orthorhombic intermetallic TbPd3Au2 (Cmmm, #65), neutral vacancy on the Pd sublattice (V_Pd) / DFT-r2SCAN (remark: 4f moments left out) / change in total cell magnetization due to one vacancy 0.00 μB
orthorhombic CuMg2AlTe4 (copper magnesium aluminum telluride) (Pmn21, #31) / r2SCAN+rVV10 / magnetic moment per atom 0.00 μ_B/atom
schafarzikite-type NiSb2O4 / DFT-r2SCAN / degree of elongation of the equilibrium particle shape 2.078 / flatness of the crystal's equilibrium form 1 / fractional area of the dominant set of symmetry-equivalent faces on the Wulff polyhedron 65 % / Wulff-averaged surface energy 0.45 J/m2 / 5 nm particle formation energy -1.301 eV atom⁻¹ / sphericity Ψ of the equilibrium particle shape 0.84
monoclinic La2MnVO6 (lanthanum manganese vanadium oxide) (P21/c, #14) / DFT-r2SCAN / largest local moment 3.93 μB / magnetization 0.57 T / energy of the lowest non-ferromagnetic order relative to the ferromagnetic state 1 meV per magnetic atom
rhombohedral CdAl4As4Se(11-20) surface (R3m, #160) / r2SCAN+rVV10 / χ (semilocal DFT) 3.76 eV / ionization energy (IE) calculated with a semilocal XC functional 5.59 eV
monoclinic NaV3O8 (sodium vanadium oxide) (P21/m, #11) / DFT-r2SCAN / calculated band gap 2.26 eV
3R-GaSe / r2SCAN+rVV10 / ρ 5.04 g/cm³ / decomposition energy ΔEd (compound minus competing phases) -90 meV per atom / cohesive energy 3.54 eV atom⁻¹ [lab value: GaSe (hexagonal, layered): density = 5.03 g/cm³]
tetragonal Li6ZnO4 (lithium zinc oxide) (P42/nmc, #137) / r2SCAN+rVV10 / calculated band gap 4.33 eV
orthorhombic WCd11As24 (tungsten cadmium arsenide) (C222, #21) / DFT-HSE06 / calculated band gap 0.00 eV
cubic intermetallic U3Ni3Sn4 (I-43d, #220) / DFT-r2SCAN / largest local moment 2.16 μB / magnetization 0.00 T / spin polarization ratio at the Fermi energy (absolute value) 0.00 % / energy of the lowest non-ferromagnetic order relative to the ferromagnetic state -84 meV per magnetic atom
rhombohedral TeS2 (R-3m, #166), Na interstitial (Na_i) / a hydrogen-like model (on r2SCAN+rVV10's band mass) (remark: a hydrogen-like estimate) / defect donor level below the conduction band edge 0.00 eV / deepest defect energy level (above the VBM or below the CBM, whichever is closer) 0.00 eV
half-Heusler MnPtSn / DFT-r2SCAN / largest local moment 4.09 μB / magnetization 0.77 T / spin polarization ratio at the Fermi energy (absolute value) 25 % / energy of the lowest non-ferromagnetic order relative to the ferromagnetic state 8 meV per magnetic atom [lab value: ordered moment = 3.52 μB (cubic half-Heusler, for Mn, 2 K, powder neutron diffraction), saturation moment per atom = 1.17 μB (ground state)]
tetragonal HfCuGe2 (hafnium copper germanide) (P4/nmm, #129), (112)-oriented surface / RPBE (remark: on (112), C next to Cu, O to Cu and Hf) / dissociative chemisorption energy of CO2 with fragments on neighbouring sites at the RPBE level 0.02 eV
orthorhombic Ba5Nb5O17 (barium niobium oxide) (Immm, #71) / DFT-PBEsol / compression modulus 107 GPa
monoclinic NiTaO4 (nickel tantalum oxide) (P2/c, #13) / DFT-r2SCAN / ΔHf -2.18 eV atom⁻¹
LiScSi2O6 pyroxene (C2/c, #15) / DFT-r2SCAN / compression modulus 112 GPa [lab value: bulk modulus = 111 GPa (clinopyroxene HT-C2/c)]